Calculated properties

Formula & Space group & Case & Method & Remark & Result & measured \\
\hline
Sc3VO4Br4 & Fmm2 & at 6 GPa & PBEsol+SOC & - & largest spin moment on one atom 1.791 μB; largest orbital moment on one atom, in size 0.031 μB & - \\
VAlNaO$_{4}$ & I$\bar{4}$, No. 82 & - & HSEsol & - & largest spin moment on one atom 0.777 μB & - \\
NiScAs & F$\bar{4}$3m, No. 216 & keeping the ScPdAs lattice & GGA-PBEsol & - & largest spin moment on one atom 0.000 μB & - \\
CdI2-type VI2 & P-3m1 & -1.5% uniaxial strain along [1-100] & r²SCAN+D3(BJ) & - & largest spin moment on one atom 2.808 μB; energy relative to the unstrained cell 1.275 meV/atom; uniaxial stress, positive in tension -0.843 GPa & - \\
Cu$_{2}$SrF$_{6}$ & P$\bar{3}$1m, No. 162 & - & LDA & - & largest spin moment on one atom 0.723 μB & - \\
CoNbTi$_{4}$ & P4/mmm, No. 123 & [001]–[100] shear strain: +2.25% & GGA-PBEsol & doubtful: two programs disagree under PBEsol & largest spin moment on one atom 0.321 μB & - \\
AgMnO2 & C2/m & +2% biaxial strain in the (100) plane & HISS & not the ground state & largest spin moment on one atom 3.553 μB; energy relative to the unstrained cell 7.954 meV/atom; mean in-plane stress, positive in tension 5.189 GPa & - \\
CuV2O6 & P-1 & -0.5% uniaxial strain along [001] & HSEsol & - & largest spin moment on one atom 0.738 μB & unstrained CuV2O6 (triclinic, P-1): ordered moment = 0.72 μB (for Cu, 0 K, powder neutron diffraction with NMR extrapolation) \\